Simulation summary

| formula | space group | case | method | remark | result | experiment |
|---|---|---|---|---|---|---|
| orthorhombic ordered Si0.1Ge0.9 | Imm2 | - | Tersoff (force field) | - | volume 22.3 A^3/atom | - |
| GaInSSe | - | nanosheet, under an in-plane biaxial strain of -1.5% | PBE | - | ionisation energy 5.81 eV | - |
| MnGa4 | Im-3m | - | r2SCAN | doubtful | average DOS within approximately ±0.4 eV of the Fermi level 0.246 states/eV per atom | - |
| orthorhombic AlAuSeTe | Pmm2 | pressurized to 2 GPa | PBE0 | - | calculated band gap Eg 0.30 eV | - |
| double perovskite AgBr6Cs2In | Fm-3m | - | optB88-vdW | - | volume 34.5 A^3/atom | - |
| orthorhombic Co2CuFeNi4 | Pmm2 | - | PBE | - | net spin moment 1.03 μB/atom | - |
| cubic InLi | Fd-3m | - | PBEsol | - | volume 19.5 A^3/atom | volume = 19.53 Å³/atom (diffraction) |
| tetragonal Br3Cl3Cs2Pb2 | P-4m2 | - | PET-OMat-S (machine-learned potential) | - | E_f -1.56 eV/atom | - |
| trigonal NbPt2Se6 | P-3m1 | - | rev-vdW-DF2 | - | volume 21.6 A^3/atom | - |
| SnGeSb4Te8 | - | sheet | RPBE | doubtful | ionisation energy 4.99 eV | - |
| orthorhombic AgCdCu | Imma | biaxially strained by +2% in the (010) plane | PBEsol | - | a 5.057 Å; unit-cell parameter b 5.393 Å; c-axis length 7.311 Å; density ρ 9.454 g/cm^3; average nearest-neighbor distance ⟨dNN⟩ 2.703 Å; minimum first-shell coordination distance d_min of Cd 2.981 Å | - |
| tetragonal Ba2F3N3Zr2 | P4mm | biaxially strained by -1.5% in the (001) plane | PBEsol | doubtful: the k-mesh, or the interpolation on it, may be too coarse | average DOS within approximately ±0.2 eV of the Fermi level 0.138 states/eV per atom | - |